First-principles data

formula; symmetry; case; method; remark; volume [Å³ per atom]; observed
MgAl2O4 spinel; Fd-3m; -; rigid-ion Morse (force field); -; 9.4; volume = 9.42 Å³/atom (diffraction)
Ir5Ru; P4/mmm, #123; -; SevenNet-l3i5 (machine-learned potential); -; 14.4; -
rutile GeO2; P4_2/mnm, #136; uniaxially strained by -0.8% along [001]; LDA; -; 9.4; unstrained GeO2 (P42/mnm): volume = 9.22 Å³/atom (diffraction)
LaY3Sb2Se2; Pm, #6; -; HSE06; -; 27.8; -
Ti4Fe; I4/m; +1.6% biaxial strain in the (001) plane; BEEF-vdW; -; 15.7; -
VWMo2S6Se2; P1, #1; -; rVV10; -; 18.9; -
ZrPd2O6; P-31m; +1% uniaxial strain along [1-100]; PBEsol; -; 11.2; -
Ag3CuS2; R-3m; -; PBEsol; -; 23.4; Ag3CuS2 (I41/amd): volume = 18.41 Å³/atom (diffraction)
Al3P2As; P-4m2; -; PET-OMat-S+D3(BJ) (machine-learned potential); -; 21.1; -
MoFeCoPb; F-43m, #216; -; LDA; -; 13.9; -
Cd4SnGeO8; C2/m; +1.5% biaxial strain in the (010) plane; MACE-MPA-0 (machine-learned potential); -; 14.1; -
TaWCN; Pm, #6; -; MACE-MPA-0 (machine-learned potential); -; 10.6; -
TiNH; F-43m, #216; -; r2SCAN; -; 8.4; -
orthorhombic Cu2GeSe3; Imm2; -; LDA; -; 20.5; Cu2GeSe3 (Cc): volume = 21.48 Å³/atom (293 K, diffraction)
Ti2PtRuSi2; Pmn2_1, #31; -; r2SCAN; -; 14.6; -
HfNb2Mo; Immm; -; r2SCAN+SOC; -; 18.2; -
NbWSSe3; P3m1, #156; -; GFN1-xTB (tight binding); doubtful: it relaxed to a cell whose proportions differ from the given one's by over 8%; 17.8; -
YSc2GaN; P4/mmm, #123; -; r2SCAN; -; 18.2; -
BaB2HfO6; R-3; -; r2SCAN; -; 13.0; BaB2HfO6 (R3c): volume = 13.00 Å³/atom (295 K, diffraction)
Pb3SnS4; P4/mmm, #123; -; LDA; -; 24.4; -
cubic perovskite NaTaO3; -; -; revTPSS; -; 12.5; volume = 12.15 Å³/atom (diffraction)
Sr3V2O8; R-3m; -; PBEsol; -; 13.8; volume = 14.10 Å³/atom (diffraction)
IrRhZnGa; F-43m; -3% biaxial strain in the (110) plane; r2SCAN+SOC; -; 13.0; -
Sc3ZnGa3Ge2; P-62m, #189; -; r2SCAN; -; 17.6; -